Simulation summary

Q: What does PET-OMAD-S (machine-learned potential) give for CaMgSi [#186]?
A: The lowest optical phonon at the zone centre (negative if imaginary) is 148.8 cm⁻¹.

Task: estimate the HSE06+D3(BJ) result for 1T-PtS2 [P-3m1] (remark: doubtful: it relaxed to a cell whose proportions differ from the given one's by over 8%).
Answer: volume 17 Å³/atom
Measurements on PtS2 (P-3m1) find a volume of 18.26 Å³/atom (diffraction).

Task: estimate the r2SCAN result for Mn2CoAl [#216] (remark: doubtful: the run may have ended in a false, metastable or unconverged electronic or spin state).
Answer: volume 13 Å³/atom

Q: What does PBEsol give for Al6P3As2Sb [#25] (remark: doubtful)?
A: The static dielectric constant is 11.